DFT results

[DFT-PBE] Tl₅Ni₉B₄ [No. 191]: volume = 13.9 Å^3/atom
[GFN1-xTB (tight binding)] Sn2Si3Ge5 [I-4m2]: volume = 24.8 Å^3/atom
[DFT-PBE] Ni₂Rb₃KO₄ [No. 38], +2.4% biaxial strain in the (001) plane: volume = 23.9 Å^3/atom
[DFT-PBE] Zn₂CdMg₃O₆ [No. 156], -1% biaxial strain in the (0001) plane: volume = 12.9 Å^3/atom
[DFT-PBE] zinc blende AgI: volume = 36.3 Å^3/atom [measured: volume = 34.31 Å³/atom (diffraction)]
[MACE-MPA-0 (machine-learned potential)] TiHfSr₃O₇ [No. 107], -0.75% uniaxial strain along [001]: volume = 14.1 Å^3/atom
[SevenNet-0 (machine-learned potential)] SnRuSr₂O₆ [No. 87], at 5 GPa: volume = 12.9 Å^3/atom
[EAM (force field)] Ti2Mo3Ni [P3m1], at 10 GPa: volume = 15.2 Å^3/atom
[DFT-PBE] cubic LuH₂, -1% biaxial strain in the (111) plane: volume = 10.3 Å^3/atom [measured: unstrained LuH2 (Fm-3m): volume = 10.62 Å³/atom (diffraction)]
[DFT (r2SCAN)] SiSn [No. 119], at 2 GPa: volume = 21.0 Å^3/atom
[rev-vdW-DF2] α-SnO [P4/nmm], +2.4% biaxial strain in the (001) plane: volume = 18.4 Å^3/atom [measured: unstrained SnO (P4/nmm): volume = 17.48 Å³/atom (diffraction)]
[MACE-MPA-0 (machine-learned potential)] TiNbPb₂O₆ [No. 123]: volume = 13.3 Å^3/atom
[DFT-PBE] NbNaOH₃ [No. 2], at 3 GPa: volume = 10.8 Å^3/atom
[PET-OMat-S+D3(BJ) (machine-learned potential)] InBi₈LiTe₁₄ [No. 10], -4.5% uniaxial strain along [010]: volume = 31.7 Å^3/atom
[PET-MAD-S 1.6 (machine-learned potential)] tetragonal SnK₂Cl₆, +3% uniaxial strain along [001]: volume = 28.2 Å^3/atom [measured: unstrained SnK2Cl6 (P4/mnc): volume = 27.61 Å³/atom (diffraction)]
[DFT-PBE] m-HfO₂, -3% uniaxial strain along [010]: volume = 11.6 Å^3/atom [measured: unstrained HfO2 (P21/c): volume = 11.53 Å³/atom (diffraction)]
[DFT-PBEsol] W₂CdMgO₆ [No. 31], -1.2% biaxial strain in the (010) plane: volume = 10.7 Å^3/atom
[DFT-PBEsol] CaMg14Nb [P-6m2]: volume = 22.7 Å^3/atom
[DFT (LDA)] Cs4HfSnCl12 [R-3m], +3% biaxial strain in the (10-10) plane: volume = 28.5 Å^3/atom
[DFT-PBE] WMoO6 [Pmm2], +1.5% uniaxial strain along [100]: volume = 14.5 Å^3/atom
[DFT-PBE] ZnCdO₂ [No. 156], at 10 GPa: volume = 13.5 Å^3/atom
[DFT-PBE] γ-MoC [No. 187]: volume = 10.5 Å^3/atom
[PET-OMAD-S (machine-learned potential)] ε-SnAg₃, -0.8% biaxial strain in the (001) plane: volume = 18.0 Å^3/atom [measured: unstrained SnAg3 (Pmmn): volume = 18.49 Å³/atom (diffraction)]
[DFT-PBEsol] Mn₂LuSi₂ [No. 139]: volume = 14.6 Å^3/atom